First-principles data

Crystal; Space group; System; Theory; Remark; Result; measured
fluorite-type CoSi2; #225; -1.5% biaxial strain in the (001) plane; GGA-PBEsol; -; "density 5.114 g/cm³; mean distance to the nearest neighbour 2.299 Å; shortest distance from Si to its first shell of neighbours 2.299 Å; longest distance from Si to its first shell of neighbours 2.299 Å; strain normal to the (001) plane 1.954 %"; unstrained CoSi2 (cubic, Fm-3m): density 4.95 g/cm³
Hf2S2SeTe; -; ultrathin sheet, +2.4% biaxial strain in its plane; r2SCAN meta-GGA; doubtful; ionization energy 5.2 eV; -
Fe5Co3; #229; +3% biaxial strain in the (111) plane; DFT-LDA; -; "density of states within about 0.2 eV of the Fermi level 0.616 states/eV per atom; spin polarisation near the Fermi level -37.33 %; largest spin moment on one atom 2.652 μB"; -
HfZrMo2N4; #5; -; GGA-PBE; -; density of states within about 0.4 eV of the Fermi level 0.366 states/eV per atom; -
Ta6NbC7; Immm; -; DFT-LDA; -; density of states within about 0.4 eV of the Fermi level 0.322 states/eV per atom; -
CuF2; #61; +0.5% uniaxial strain along [100]; HSEsol; -; "theoretical smallest direct gap 4.814 eV; largest spin moment on one atom 0.807 μB"; unstrained CuF2 (monoclinic distorted rutile, P21/c): ordered moment 0.75 μB (for Cu, neutron powder diffraction)
ZrPtGe; #216; -; DFT-LDA; -; mean electron effective mass 1.13 m_e; -
Au2Ni3Sn2; #12; -; GGA-PBE; -; density of states within about 0.2 eV of the Fermi level 0.675 states/eV per atom; -
La2Mn3Ge5; #72; -; GGA-PBE; -; "lattice constant a 10.08 Å; lattice constant b 12.52 Å; lattice constant c 5.981 Å"; -
Na2O; Pn-3m; -; r2SCAN meta-GGA; -; hole mass (harmonic mean over directions) 1.109 m_e; -
CuAlCl4; P-42c; +0.5% uniaxial strain along [001]; GGA-PBEsol; -; "energy relative to the unstrained cell 0.031 meV/atom; uniaxial stress, positive in tension 0.072 GPa"; -
rock-salt CsI; -; +3% biaxial strain in the (001) plane, other dimensions held; GGA-PBEsol; -; mean electron effective mass 0.35 m_e; unstrained CsI (CsCl type, Pm-3m): electron mass 0.42 m_e (band mass, not polaron mass)
CsTlGe2Cl6; P4/mmm; -; GW (G0W0@PBE); -; theoretical smallest direct gap 1.113 eV; -
GaP; P63mc; on the lattice of InP; r2SCAN0; -; theoretical smallest direct gap 1.427 eV; unstrained GaP (zincblende, F-43m): smallest direct gap 2.78 eV (300 K)
Cr2CN; #187; +2.4% biaxial strain in the (10-10) plane, other dimensions held; PET-OMat-S (machine-learned potential); -; "energy relative to the unstrained cell 25.42 meV/atom; mean in-plane stress, positive in tension 19.50 GPa"; -
YOBiS2; #129; -; PBE+D3(BJ); -; "shear modulus (Hill average) 32.07 GPa; Young's modulus (Hill average) 83.71 GPa; elastic constant C11 154.2 GPa; elastic constant C12 63.85 GPa; elastic constant C13 36.10 GPa; elastic constant C33 93.86 GPa"; -
RbCuMnN2; P-4m2; -; GGA-PBEsol; -; "density of states within about 0.2 eV of the Fermi level 0.419 states/eV per atom; spin polarisation near the Fermi level 79.88 %; largest spin moment on one atom 2.782 μB"; -
La2AgZnSb4; #115; -2% biaxial strain in the (001) plane; RPBE; -; "density of states within about 0.2 eV of the Fermi level 0.220 states/eV per atom; energy relative to the unstrained cell 7.091 meV/atom; mean in-plane stress, positive in tension -2.075 GPa"; -
Li2PdBr4; #123; -; GGA-PBEsol; -; theoretical band gap 0.5 eV; -
Ga2Sb3N4As; #44; -; TPSS; doubtful; density of states within about 0.2 eV of the Fermi level 0.242 states/eV per atom; -
Cu6PAs; #123; -; PET-OMAD-S (machine-learned potential); -; bulk modulus 137 GPa; -
RbAg7Co2O6; #12; -; PBE+U; -; "lattice constant a 10.67 Å; lattice constant b 4.298 Å; lattice constant c 11.34 Å; β of the conventional cell 94.80 °"; -
RhO2; #141; -; MACE-MPA-0 (machine-learned potential); -; volume 13 Å³/atom; -
MgTe; Fm-3m; -; PET-OMAD-S (machine-learned potential); -; bulk modulus 53 GPa; -
Mg3Cd4HgSe8; #6; -2% biaxial strain in the (010) plane; B3LYP; -; theoretical smallest direct gap 2.256 eV; -
Ga13Ge2; #166; -; GGA-PBE; -; lowest optical phonon at the zone centre (negative if imaginary) 18.49 cm⁻¹; -
TiTaCo2Si2; Pmn21; -; MACE-MPA-0 (machine-learned potential); -; volume 13 Å³/atom; -
polar orthorhombic HfO2; #29; -; GGA-PBEsol; -; theoretical smallest direct gap 4.559 eV; HfO2 (monoclinic, P21/c): smallest direct gap 5.61 eV (powder, 300 K, diffuse reflectance)
ZrTi3Si8; #21; +1% biaxial strain in the (001) plane; RPBE; -; density of states within about 0.4 eV of the Fermi level 0.368 states/eV per atom; -
GeGa2Te4; R-3m; +2.4% biaxial strain in the (0001) plane, other dimensions held; r2SCAN+rVV10; -; density of states within about 0.2 eV of the Fermi level 0.338 states/eV per atom; -
HfGeSi4N8; #82; -; revPBE; -; theoretical smallest direct gap 2.633 eV; -
GaAl3S4; #121; at 7.5 GPa; GGA-PBEsol; -; "lattice constant a 6.872 Å; lattice constant c 5.675 Å; density 3.457 g/cm³; mean distance to the nearest neighbour 2.397 Å; shortest distance from S to its first shell of neighbours 2.246 Å; longest distance from S to its first shell of neighbours 2.270 Å"; -